First-principles data

demicheleite-(I) (bismuth sulfoiodide) by AM05 => V/N 33.1 Å³/atom [lab value: volume = 29.62 Å³/atom (diffraction)]
tetragonal MgSn$_{3}$O$_{4}$ in I4mm by MACE-MPA-0+D3(BJ) (machine-learned potential) => V/N 17.6 Å³/atom
orthorhombic YSc$_{2}$InAlN$_{5}$ in Imm2 by GGA-PBEsol => V/N 11.6 Å³/atom
hexagonal Pd$_{2}$Ge in P$\bar{6}$2m by PET-OMAD-S (machine-learned potential) => V/N 14.7 Å³/atom
rhombohedral SrHfO$_{2}$F$_{2}$ in R3m by GGA-PBE => V/N 13.5 Å³/atom
monoclinic SbAsO$_{4}$ in P2$_{1}$/m by r2SCAN+D3(BJ) => V/N 14.6 Å³/atom [lab value: volume = 14.65 Å³/atom (diffraction)]
tetragonal ScAlN$_{2}$ in P4/mmm by MACE-MPA-0 (machine-learned potential) => V/N 10.2 Å³/atom
orthorhombic TiAl$_{2}$N$_{3}$ in Pmmn by MEAM (force field) => V/N 9.1 Å³/atom
epsilon-Cu3Sn in Pmmn by PET-MAD-S 1.6 (machine-learned potential) => V/N 14.0 Å³/atom [lab value: volume = 14.05 Å³/atom (diffraction)]
rhombohedral YAlN$_{2}$ in R$\bar{3}$m by PET-MAD-S 1.6+D3(BJ) (machine-learned potential) => V/N 11.2 Å³/atom
rhombohedral InGa$_{2}$AlO$_{6}$ in R3 by LDA => V/N 9.8 Å³/atom
orthorhombic In$_{2}$AlPSb$_{2}$ in Imm2 by GGA-PBEsol => V/N 29.1 Å³/atom